Computed values

intermetallic Cu₅Al (P6̄2m, no. 189); PBEsol; theoretical band gap 0.00 eV
InAl₂NAs₂ (P3m1, no. 156); HSE12s; theoretical band gap 0.00 eV
BiSeCl (P6₃mc, no. 186); LDA; theoretical band gap 1.16 eV
GeSiC (I4̄m2, no. 119); LAK (remark: doubtful: the gap is so narrow that the bands may be crossed or inverted); theoretical band gap 0.14 eV
calcium indium sulfide (Ca₂In₂S₅), two-dimensional crystal, two layers, turned 180°, S over S; HSE12; theoretical band gap 2.11 eV
Sn₂Sb₂O₄ICl (Amm2, no. 38); rMGGAC; theoretical band gap 2.01 eV
tetragonal PbTiO₃; mBEEF; theoretical band gap 2.42 eV
yttrium scandium gallium carbide (Y₂ScGaC) (P4/mmm, no. 123); HSE06; theoretical band gap 0.00 eV
GaPO4 (I-4); HSE06; theoretical band gap 6.86 eV [measured: GaPO4 (P3121): band gap = 7.1 eV]
HfGeO4 (I41/a); r2SCAN; theoretical band gap 4.94 eV
CaCuBi (F-43m); r2SCAN; theoretical band gap 0.00 eV
Cd₂HgSe₂Te (Imm2, no. 44); EV93; theoretical band gap 0.47 eV
potassium aluminum indium antimonide (K₂AlInSb₂) (Cm, no. 8), 1 + 1 superlattice; sX-LDA; theoretical band gap 0.43 eV
magnesium gold boride (MgAuB₄) (P6/mmm, no. 191), 1 + 1 superlattice; TPSS; theoretical band gap 0.00 eV
Ga2TeSe, sheet, two layers, turned 180°, Se over Ga; rev-vdW-DF2; theoretical band gap 0.81 eV
Cu2InAlS2TeSe (P1), 2 + 2 superlattice; r2SCAN; theoretical band gap 0.88 eV
anatase TiO₂ (I4₁/amd, no. 141); SCAN+rVV10; theoretical band gap 2.52 eV [measured: band gap = 3.2 eV (anatase, bulk value)]
ZnSiSbAs (Pc, no. 7), 2 + 2 superlattice; M06-2X; theoretical band gap 3.41 eV
tetragonal LaVO₄; B3PW91; theoretical band gap 4.83 eV [measured: LaVO4 (monoclinic monazite, P21/c): band gap = 3.5 eV (powder)]
AgCu (Cmmm); EV93; theoretical band gap 0.00 eV
CsAuSe2 (P4/mbm); HSE06; theoretical band gap 1.84 eV
hafnium silver mercury nitride (Hf₄AgHgN₂) (P3̄m1, no. 164), 2 + 2 superlattice; HSE06; theoretical band gap 0.00 eV
intermetallic Mo₂CoNi (Pmm2, no. 25); TM; theoretical band gap 0.00 eV
Sr4Pt2AuZn (P-6m2); r2SCAN; theoretical band gap 0.00 eV
Hf₄C₃S (Cmmm, no. 65); HSE06; theoretical band gap 0.00 eV
NaLiPbGeBr3Cl3 (R3), 2 + 2 superlattice; HSE06; theoretical band gap 4.19 eV
scandium niobium carbide (ScNbC₂) (P6₃/mmc, no. 194); r2SCAN; theoretical band gap 0.00 eV
intermetallic ScTiAu₂ (Pmm2, no. 25), 1 + 1 superlattice; HSEsol; theoretical band gap 0.00 eV
tin mercury selenide (SnHgSe₂), two-dimensional crystal, two layers, parallel, Se over Sn; HSE06+D3(BJ); theoretical band gap 0.21 eV
intermetallic WV₄Al (F4̄3m, no. 216); HISS+SOC; theoretical band gap 0.00 eV
MnCo2Sn (P4/mmm); LDA; theoretical band gap 0.00 eV
NaLiPbGeCl₆ (R3, no. 146); PBEsol+D3; theoretical band gap 3.69 eV